DFT results

* BaEu3O4 in Pm-3m, no. 221: HSE06 largest spin moment on one atom 6.799 μB
* InGa2As3 in R3, no. 146, titanium substitutional on indium (site 2 of 2), 1-in-4 replacement: PBEsol (remark: doubtful: the moment doesn't fit the electron count, so bands are partly filled on this k-mesh) net spin moment of the cell 0.883 μB, largest spin moment on one atom 0.622 μB
* Ni2GeSi in Pmn21, no. 31: vdW-DF-cx (remark: doubtful: it includes the strain energy of another functional's geometry) energy of formation -0.4 eV per atom
* B2NP in R3m, no. 160, (11-20) face, film 7.2 angstroms in thickness: PBEsol ionization potential 5.0 eV
* Hf2SSeTe2 in Cm, Cl substituting for S (site 2 of 2), 1 in 4: PBE+D3(BJ) substitution energy 0.2 eV
* tetrataenite (NiFe): PBEsol density of states within about 0.2 eV of the Fermi level 0.638 states/eV per atom, mean Fermi velocity 4.694 10⁵ m/s, spin polarisation near the Fermi level -47.93 %, largest spin moment on one atom 2.695 μB [observed: Fe0.5Ni0.5 (alloy, Fm-3m): ordered moment = 2.54 μB (single crystal, for Fe, 300 K, disordered, neutron scattering)]
* Ag4GeCS6 in Cm, no. 8, (010) face, film 17.7 angstroms in thickness: HSE06 ionization potential 6.1 eV
* Au2P3 in C2/m, no. 12, carbon substitutional on phosphorus (3-fold site), 1-in-18 replacement: r2SCAN substitution energy 1.7 eV
* scheelite-type CaMoO4, (001) face, film 11.6 angstroms in thickness: HSE06@PBE theoretical smallest direct gap 5.150 eV [observed: bulk CaMoO4 (tetragonal scheelite, I41/a): band gap = 4.5 eV (single crystal, optical absorption)]
* AgInS2 in Pna21, (010) surface, 4.1 Å film: HSE06@PBE electron affinity 3.7 eV
* Pb2SSe in P4/nmm, neutral Se-on-Pb antisite (next to 1 S and 5 Se), 32-atom cell, from the pure elements: rev-vdW-DF2 defect formation energy 2.2 eV
* InAlO3 in R3c, no. 161: PBE bulk modulus 168 GPa
* Hf5NbC6 in P-3m1, no. 164: optB88-vdW density of states within about 0.4 eV of the Fermi level 0.202 states/eV per atom
* α-CuInSe2, (110) face, film 4.1 angstroms in thickness: PBEsol ionization potential 5.3 eV [observed: CuInSe2 (I-42d): ionisation energy = 5.65 eV (single crystal, (011) face, photoelectron spectroscopy)]
* LaY in R3m, no. 160, (11-20) face, film 5.5 angstroms in thickness: rev-vdW-DF2 density of states within about 0.2 eV of the Fermi level 2.023 states/eV per atom
* Ge4Si in C2/m, no. 12, (100) face, H-passivated thin film, t = 17.1 Å: LDA electron affinity 3.9 eV
* CdZnSn2O6 in R3, no. 146: LDA theoretical widest gap near the Fermi level 1.357 eV, theoretical gap between filled and empty levels 1.357 eV
* Hf3ZrO8 in I-42m, no. 121, neutral native zirconium interstitial, simulation box of 24 atoms: PBEsol largest shift of a host atom 0.221 Å
* tetragonal WO3 in P4/ncc, no. 130, (100) face, film 13.2 angstroms in thickness: PBEsol mean distance to the nearest neighbour 1.806 Å, distance between the film's outermost nuclei 13.27 Å, shortest distance between two atoms 1.714 Å
* MgCdSe2 in R3m, no. 160, (11-20) face, film 6.4 angstroms in thickness: PBEsol mean distance to the nearest neighbour 2.545 Å, distance between the film's outermost nuclei 4.653 Å, shortest distance between two atoms 2.510 Å
* ScAlN2 in P3m1, no. 156, (11-20) face, film 10.0 angstroms in thickness: PBE mean distance to the nearest neighbour 1.916 Å, distance between the film's outermost nuclei 8.619 Å, shortest distance between two atoms 1.820 Å
* Bi5SbSe9, 2D form: HSE06 (remark: doubtful) electron affinity 4.9 eV
* GeSi9 in I-4m2, no. 119: PBE (remark: doubtful: it includes the strain energy of another functional's geometry) energy of formation 0.0 eV per atom
* Cd2In3GaS8 in C2, no. 5: PBEsol mean electron mass 0.18 electron masses